First-principles data

- Hg4Li3RbBr12 in R32, No. 155: r²SCAN+rVV10 mean atomic volume 32.0 Å³ per atom
- Tl3NaCs2Br6 in C2/m, No. 12: r²SCAN+rVV10 mean atomic volume 37.6 Å³ per atom
- Zn3AuMg2 in Fmmm, No. 69: r2SCAN mean atomic volume 16.7 Å³ per atom
- Tl2MnSiPo4 in I-42m, No. 121: r²SCAN+rVV10 mean atomic volume 32.6 Å³ per atom
- ZnCaSr2 in Imm2, No. 44: r2SCAN mean atomic volume 39.2 Å³ per atom
- Ba2AgAu6Si in R-3m: r2SCAN mean atomic volume 24.6 Å³ per atom
- Bi3PtSr3 in C2/m, No. 12: r²SCAN+rVV10 mean atomic volume 31.8 Å³ per atom
- C6H18Cl2N6Pt in P2_1/c, No. 14: r²SCAN+rVV10 mean atomic volume 9.2 Å³ per atom [experiment: volume 9.57 Å³/atom (120 K, diffraction)]
- PbRb2GeI6 in Fm-3m, No. 225: r²SCAN+rVV10 mean atomic volume 44.3 Å³ per atom
- RhTiSrP2 in I-4m2, No. 119: r2SCAN mean atomic volume 19.4 Å³ per atom
- NpLiF4 in C2/c, No. 15: r²SCAN+U mean atomic volume 13.5 Å³ per atom
- ZrSr3Si2O9 in P2_1/c, No. 14: r2SCAN mean atomic volume 14.4 Å³ per atom
- Al3Ga4CuLa2 in P-4m2, No. 115: r2SCAN mean atomic volume 19.9 Å³ per atom
- AgMgNiCl6 in C2/c: r²SCAN+U mean atomic volume 21.5 Å³ per atom
- CoPd in Cmmm: r2SCAN mean atomic volume 13.2 Å³ per atom
- Ag5AuCl12 in P-1: r²SCAN+rVV10 mean atomic volume 24.2 Å³ per atom